Calculated properties

crystal  space group  case  method  remark  net magnetic moment [μB per atom]  expt.
D03 Mn3Ga  -  -  DFT-LDA  -  0.01  Mn3Ga (cubic D0_3, Fm-3m): saturation moment per atom 0.133 μB (film, 300 K, on V-buffered MgO, possible atomic disorder)
PtNi2Al  I-4m2, tetragonal  -  DFT-LDA  -  0.00  -
RuCoAl  Cmcm  +0.8% biaxial strain in the (001) plane  HSE12  -  0.96  -
VZr2S3Se3  P3m1, trigonal  -  rVV10+SOC  -  0.12  -
Sr2Pd2FeRuGe4  C222, orthorhombic  -  vdW-DF2  doubtful  0.19  -
CoPtCu2  C2/m, monoclinic  -  GGA-PBEsol  -  0.42  -
CdMnSe2  Pmm2  -  DFT-LDA  not the ground state  1.25  -
Ba2SrRuSe6  R-3  -  r2SCAN meta-GGA  -  0.37  -
Ti3Mg2  R-3m, rhombohedral  -  DFT-LDA  -  0.35  -
Mg2Mn2SiGe  Imma, orthorhombic  -  PBEsol+SOC  not the ground state  0.73  -
PrNi2SiGe  Cmcm, orthorhombic  -  HSE06 hybrid DFT  not the ground state  0.43  -
ZrWCoSi2  I-4m2, tetragonal  ε_biax = +3% in the (110) plane  GGA-PBEsol  -  0.27  -
Fe4PdPt3  I4/mmm, tetragonal  -  GGA-PBEsol  -  1.62  -
Ce2O2Te  P-3m1  -  PBEsol+SOC  -  0.38  -
Hg2CuTi-type Ti2CoGa  -  -  r2SCAN meta-GGA  doubtful  0.50  -
CsK2CeCl6  R3, rhombohedral  -  MGGAC  -  0.10  -
HgMn3S2Te2  R3m, rhombohedral  -  HSE06 hybrid DFT  not the ground state  1.88  -
Fr2MnCdBrCl5  Cm, monoclinic  -  PBEsol+SOC  -  0.50  -
D019 WCo3  P63/mmc  -2% uniaxial strain along [0001]  BEEF-vdW  -  0.23  -
CeCuGe  P63/mmc, hexagonal  ε_biax = +0.8% in the (0001) plane  AM05  -  0.29  unstrained CeCuGe (P63/mmc): saturation moment per atom 0.4 μB (powder, 4.2 K, magnetization to 35 T extrapolated to zero field)
MgVO3  Cmcm, orthorhombic  -  HISS  -  0.20  -
RbFeSe2  C2/c, monoclinic  -  r²SCAN0  -  0.00  -
rhombohedral GdOF  -  -  PBEsol+U  -  2.33  -
Ni2SiO4  Fd-3m, cubic  biaxially strained by +3% in the (111) plane, cell otherwise fixed  TPSS  -  0.57  -
1T-VSe2  P-3m1  +1% uniaxial strain along [0001]  MGGAC  -  0.36  -
MgMnC2O6  R-3, rhombohedral  ε_biax = -1% in the (10-10) plane  DFT-LDA  -  0.50  -
Ba2IrZnO6  Fm-3m  +2% biaxial strain in the (001) plane  vdW-DF-cx  not the ground state  0.26  -
NiCu2Pt  P4/mmm, tetragonal  at the lattice parameters of NiCu2In  WC  -  0.04  -
Cu2NiCo  P4/mmm, tetragonal  -  DFT-LDA  -  0.49  -
CoCrO3  R-3  -  revPBE0  -  0.60  -
TiAg3  P63/mmc, hexagonal  biaxially strained by +2% in the (0001) plane, cell otherwise fixed  GGA-PBEsol  -  0.25  -
CrAu4  I4/m, tetragonal  -  GGA-PBEsol  not the ground state  0.72  -